Computed values

At the GGA-PBE level, barium fluoride in P-62m, no. 189 shows a volume of 18.3 Å³/atom. Experimentally, BaF2 (Fm-3m) has a volume of 19.86 Å³/atom (diffraction).
According to r²SCAN, Rb2SnTe5 in I4/mcm, no. 140 has a density of 5.05 g/cm³, an energy above competing phases of -17 meV/atom and a cohesive energy of 2.67 eV/atom. In the lab, Rb2SnTe5 (tetragonal) shows a density of 5.31 g/cm³ (X-ray density).
At the r²SCAN level, BaCuGaH6 in P3m1 shows a formation energy of -0.11 eV/atom.
According to GGA-PBE, Be3Cu2S5 in I-4m2, no. 119 has a shear modulus of 41 GPa and a Young's modulus of 107 GPa.
At the HSE level, barium hexafluorohafnate in Fm-3m, no. 225 shows a volume of 24.4 Å³/atom.
According to GGA-PBE, Ho2O2Se in P-3m1 has a volume of 17.2 Å³/atom. Experimentally, Ho2O2Se (P-3m1) has a volume of 16.98 Å³/atom (diffraction).
According to GGA-PBE, gadolinium aluminate in R-3c, no. 167 has a volume of 10.6 Å³/atom. In the lab, GdAlO3 (Pnma) shows a volume of 10.38 Å³/atom (295 K, diffraction).
At the r²SCAN level, H6Na2Si in P-3m1, no. 164 shows a density of 1.57 g/cm³, an energy above competing phases of -6 meV/atom and a cohesive energy of 2.45 eV/atom.
At the r²SCAN level, KLaTc2O6 in P4/mmm shows a largest atomic moment of 1.38 μB, a magnetisation of 0.00 T and a lead of parallel spins over the best other order of -399.7 meV per magnetic atom.
According to r²SCAN+rVV10, Ag2CdSnSe4 in Pmn21 (no spin) has a formation energy of -0.39 eV/atom. In experiments on Ag2CdSnSe4 (orthorhombic, Cmc21), the formation enthalpy is -300.8 kJ/mol (298 K, EMF).
At the r²SCAN level, LiFeS2 in R3m shows a volume of 19.8 Å³/atom.
At the r²SCAN+rVV10 level, Ag4AsClO4 in P21, no. 4 shows a formation energy of -0.74 eV/atom.
At the r²SCAN+rVV10 level, AlBr6KPd in P-1, no. 2 shows a volume of 33.2 Å³/atom.
At the r²SCAN+rVV10 level, NaTe in P42/mnm, no. 136 shows a formation energy of -0.74 eV/atom. Experimentally, NaTe (phase not stated) has a formation enthalpy of -41.4 kcal/mol, or -0.898 eV/atom (298 K).
At the r²SCANh level, LiAgNiF6 in P42nm shows a formation energy of -2.08 eV/atom.
According to a test of r²SCAN+U's magnetic order (no splitting calculated), iron(II) oxide in I41/a, no. 88 has a mean altermagnetic splitting in HSE06 of 0.000 eV.
At the PBE+U level, FeH2MnO4 in Fdd2, no. 43 (remark: the magnetic order is undecided) shows a magnetic moment of 0.00 μB/atom.
At the r²SCAN level, Ga3Ir2La in P6/mmm, no. 191 shows a density of 11.22 g/cm³, a cohesive energy of 5.08 eV/atom and a states at Fermi level of 0.62 per eV per atom.
At the r²SCAN+rVV10 level, Cs2FeNiO4 in I-4, no. 82 shows a formation energy of -1.57 eV/atom.
According to r²SCAN, ZrVAs in I4/mmm has a bulk modulus of 164 GPa.
According to r²SCAN, C4IrSc3 in Immm, no. 71 has a volume of 11.6 Å³/atom. In the lab, C4IrSc3 (C2/m) shows a volume of 11.57 Å³/atom (diffraction).
At the r²SCAN level, CaSiF6 in R-3 (no spin) shows a volume of 13.5 Å³/atom.
At the r²SCAN+D4 level, tantalum oxytriiodide in C2/m, no. 12 shows a density of 6.01 g/cm³ and an energy above competing phases of 5 meV/atom.
At the r²SCAN+U level, monoclinic strontium cobalt tungstate shows a density of 6.83 g/cm³ and an energy above competing phases of -39 meV/atom.
According to r²SCAN+U, Mn2O6Te in P21/c, no. 14 has a magnetic moment of 0.89 μB/atom.
At the r²SCAN level, IrMgO6Sr2 in C2/m, no. 12 shows a density of 6.60 g/cm³, an energy above competing phases of -74 meV/atom and a cohesive energy of 5.27 eV/atom.
At the r²SCAN level, B9N9Ru2 in R3m, no. 160 (remark: the magnetic order is undecided) shows a largest atomic moment of 0.10 μB, a magnetisation of 0.02 T, a size of the spin polarisation at Fermi level of 13 % and a lead of parallel spins over the best other order of 1 meV per magnetic atom.
At the r²SCAN level, half-Heusler AlLiSi shows a formation energy of -0.26 eV/atom.
At the r²SCAN+D4 level, germanium telluride in P63/mmc, no. 194 shows a formation energy of 0.15 eV/atom. Measurements on GeTe (R3m) find a formation enthalpy of -7.8 kcal/mol (298 K).
At the r²SCAN level, MgAuGa in Pnma shows a calculated band gap of 0.00 eV.
According to r²SCAN+U, AlCrCu2O4 in R-3m, no. 166 has a largest atomic moment of 2.40 μB, a magnetisation of 0.00 T and a lead of parallel spins over the best other order of -32 meV per magnetic atom.
According to r²SCAN+rVV10, BrClHg2 in I4mm, no. 107 has a formation energy of -0.61 eV/atom.